First-principles data

In₄C₂SSe (space group I4̄, tetragonal) by PBE0 => calculated band gap E_g 1.9 eV
Hg₃Cd₂S₅ (space group R3m, rhombohedral) by DFT-r2SCAN (remark: without LO-TO splitting) => highest optical phonon frequency at Γ 288 cm-1
NbTi (space group Imma, orthorhombic) by DFT-HSE06 => density of electronic states g(E) within roughly 0.2 eV on either side of the Fermi level 1.141 states/eV per atom, average v_F 3.668 10⁵ m/s
W₂SrBa₂O₉ (space group R3̄m, rhombohedral), applied [11̄00]–[0001] shear of +2.25% by DFT-r2SCAN (remark: without LO-TO splitting) => highest optical phonon frequency at Γ 885 cm-1
NiTi₂Si (space group P4/mmm, tetragonal) by DFT-PBEsol => incompressibility 164 GPa
RhNaRb₂I₄Br₂ (space group C2/m, monoclinic), under an applied pressure of 2 GPa by DFT-r2SCAN => maximum distance from Rb to its first-shell neighbors 3.927 Å, volumetric strain -13.89 %
In₆Te₅S (space group Cm, monoclinic) by rVV10 => shear modulus (VRH average) 11.36 GPa, polycrystalline Young's modulus (Hill) 29.31 GPa, maximum phonon frequency at Γ (simulation cell) 238.4 cm-1, energy of mixing ΔE_mix (reference states: InTe and InS, both in space group R3̄m) 10.30 meV/atom, Poisson's ratio from the Hill-averaged bulk and shear moduli 0.291
MoBaO₄ (space group I4₁/amd, tetragonal) by DFT-r2SCAN => mean atomic volume 19 Å3/atom [measured: MoBaO4 (I41/a): volume = 16.67 Å³/atom (298 K, diffraction)]
Ga₂S₃ (space group I4₁md, tetragonal) by DFT-PBEsol => ΔH_f -0.7 eV atom⁻¹ [measured: Ga2S3 (Cc): formation enthalpy = -516.3 kJ/mol (298 K)]
GaCu₅ (space group Cmmm, orthorhombic), +1% (001) biaxial strain by PET-OMat-S (machine-learned potential) (remark: without LO-TO splitting) => highest optical phonon frequency at Γ 222 cm-1
InSc₂YN₄ (space group Pmmm, orthorhombic) by DFT-r2SCAN => effective mass of electrons 0.34 m_0
Si₅C₃ (space group R3m, rhombohedral), -2% uniaxial deformation along [0001] by Tersoff (force field) (remark: without LO-TO splitting) => highest optical phonon frequency at Γ 1206 cm-1
MnPt4 (space group I4/m) by DFT-HSE06 (remark: not the ground state; without LO-TO splitting) => highest optical phonon frequency at Γ 207 cm-1
RbLiSeO4 (space group F-43m) by DFT-HSE06 => mean atomic volume 19 Å3/atom
SnRuMg₂ (space group P6₃/mmc, hexagonal) by DFT-r2SCAN => mean atomic volume 19 Å3/atom
WMo₂Nb (space group Ama2, orthorhombic) by PET-OMat-S (machine-learned potential) => ΔH_f 0.1 eV atom⁻¹
Al₂Cu₂Zn₂ZrHf (space group P4̄m2, tetragonal) by DFT-r2SCAN => mean atomic volume 15 Å3/atom
GePbSi₃C₄Sn (space group P1, triclinic) by LAK => calculated band gap E_g 1.4 eV
Pb₃Ge₅ (space group Amm2, orthorhombic) by PET-OMat-S (machine-learned potential) (remark: doubtful: it relaxed to a cell whose proportions differ from the given one's by over 8%; without LO-TO splitting) => highest optical phonon frequency at Γ 238 cm-1
BiIn₂Ni₄Ti₄Sb (space group I4̄, tetragonal) by r²SCAN+rVV10 => calculated minimum direct band gap 0.499 eV
ReLi₂Br₄Cl₂ (space group P1̄, triclinic) by PET-OMat-S (machine-learned potential) (remark: not the ground state; doubtful: it includes the strain energy of another functional's geometry) => ΔH_f -1.1 eV atom⁻¹
V₂Sr₂O₇ (space group C2/m, monoclinic) by DFT-r2SCAN => crystallographic density D_x 3.573 g/cc, mean nearest-neighbor separation 1.843 Å, lattice constant a 7.606 Å, b-axis lattice constant 9.710 Å, c lattice constant 4.994 Å, conventional-cell β 101.3 degrees
Pt₂SnNbSe₈ (space group P2/m, monoclinic) by rVV10 => lowest Γ-point phonon frequency excluding acoustic modes (imaginary reported as negative) -83.91 cm-1
ZnCd₂SeTe₂ (space group I4̄m2, tetragonal), applied [001]–[100] shear of +1.2% by DFT (LDA) => lowest Γ-point phonon frequency excluding acoustic modes (imaginary reported as negative) 40.56 cm-1